r²SCAN predicts that LuMgPb in P-62m (treated as non-magnetic) has a shear modulus of 22.1 GPa and a Young's modulus of elasticity of 58.9 GPa. r²SCAN gives BaCrMnAs2 in Cccm a heat of formation of -0.85 eV/atom. r²SCAN predicts that defect chalcopyrite ZnGa2S4 in I-4 has a m_h* along the heaviest direction of 1.04 mₑ, a hole density-of-states effective mass of 3.66 mₑ, an energy separation between the highest and second-highest valence bands at the VBM k-point of 0.00 eV and a smallest energy separation to the next band among states near the valence band maximum of 0.00 eV. HSE predicts that ordered InSb0.5As0.5 in P-4m2 has a theoretical minimum direct energy gap of 0.14 eV. In the lab, InSb0.5As0.5 (alloy, zinc blende, F-43m) shows a band gap of 0.11 eV (film, 5 K, magneto-infrared transmission). the learned potential PET-MAD, at its own relaxed structure and not DFT's gives Hf2Os3Ir3 in P63/mmc a MLIP-relaxed volume of 15.36 Å3/atom, a formation energy (MLIP relaxation, no DFT) of -0.435 eV/atom and an energy relative to competing phases after MLIP-only relaxation of 185 meV/atom. G0W0 with spin-orbit coupling gives TlNO2 in Cmc21 a theoretical band gap of 4.67 eV. GGA-PBEsol gives CmTa4C5 in C2/m a f-electron excitation energy to the unoccupied bands in the Hubbard-I approximation of 2.3 eV. GGA-PBE predicts that Tl3SbS4 in P-1 has a heat of formation of -0.30 eV/atom.